Simulation summary

DFT-LDA predicts that CaCdZnO3 [P21/m] has a calculated lowest direct bandgap of 1.346 eV. PBEsol0 gives LaScIn2O6 [R-3] (-1.6% uniaxial strain along [11-20]) a calculated lowest direct bandgap of 5.183 eV. GW (G0W0 from r²SCAN) predicts that GeClI [Pnma] (constrained to the SnClI lattice) has a calculated lowest direct bandgap of 3.469 eV. DD-r²SCANH gives the sodium zinc oxide Na2ZnO2 [I4/mmm] a calculated lowest direct bandgap of 4.747 eV. revPBE0 gives the rubidium lithium technetium oxide Rb2LiTcO4 [I-4] a calculated lowest direct bandgap of 2.846 eV. mBJ predicts that the zirconium platinum germanide ZrPtGe [F-43m] (-4.5% isotropic strain within the (001) plane) has a calculated lowest direct bandgap of 1.721 eV. HSE06 hybrid DFT gives YK2BiSeS3 [Pm] (constrained to the YTl2BiSeS3 lattice) a calculated lowest direct bandgap of 2.893 eV. BEEF-vdW predicts that Ca3PCl3 [Cmmm] has a calculated lowest direct bandgap of 2.007 eV. r2SCAN meta-GGA gives MgGe2Zn2O5 [R3m] a calculated lowest direct bandgap of 0.625 eV. r²SCAN0 predicts that Rb2K2BeAsP [R3m] (-2% uniaxial strain along [11-20]) has a calculated lowest direct bandgap of 2.433 eV. PBEsol+U predicts that the magnesium zinc tin arsenide MgZnSn2As4 [Pc] has a calculated lowest direct bandgap of 0.271 eV. r2SCAN meta-GGA predicts that Rb2ZrBr6 [Fm-3m] has a calculated lowest direct bandgap of 3.104 eV. HSE06 hybrid DFT gives silver aluminum diselenide [P42/m] a calculated lowest direct bandgap of 3.728 eV. Measurements on AgAlSe2 (I-42d) find a band gap of 2.55 eV. HSE06 hybrid DFT gives Sr4Ti3O10 [I4/mmm] a calculated lowest direct bandgap of 3.677 eV. PBE0 predicts that the cadmium lead telluride CdPb3Te4 [Pmm2] has a calculated lowest direct bandgap of 1.718 eV. r²SCANh predicts that BaTiS3 [R-3c] (on the lattice of BaHfS3) has a calculated lowest direct bandgap of 0.846 eV. Measurements on unstrained BaTiS3 (quasi-1D hexagonal, P63cm) find a band gap of 0.35 eV (polarised infrared transmission). N12-SX gives the sodium thallium indium bromide Na2TlInBr4 [P2/m] (+1.5% strain applied along the [100] axis) a calculated lowest direct bandgap of 3.511 eV. HSE06 hybrid DFT predicts that intermetallic MgZrIrAl [F-43m] has a calculated lowest direct bandgap of 2.005 eV. r²SCANh predicts that Hg2Zn3Se4Te [R3m] has a calculated lowest direct bandgap of 0.687 eV. DD-r²SCANH gives ZrSi5C6 [R3] (constrained to the TiSi5C6 lattice) a calculated lowest direct bandgap of 2.891 eV. HSE06 hybrid DFT predicts that In2Ga2As3Sb [Amm2] (constrained to the In2Ga2P3Sb lattice) has a calculated lowest direct bandgap of 0.359 eV. HSE06 hybrid DFT gives the francium barium fluoride FrBa2F5 [I4/mmm] a calculated lowest direct bandgap of 7.366 eV. r²SCAN+D3(BJ) gives KHBr2 [I4/mcm] a calculated lowest direct bandgap of 5.327 eV. HISS+SOC predicts that SrLaLiSSe2 [Cmcm] has a calculated lowest direct bandgap of 3.033 eV.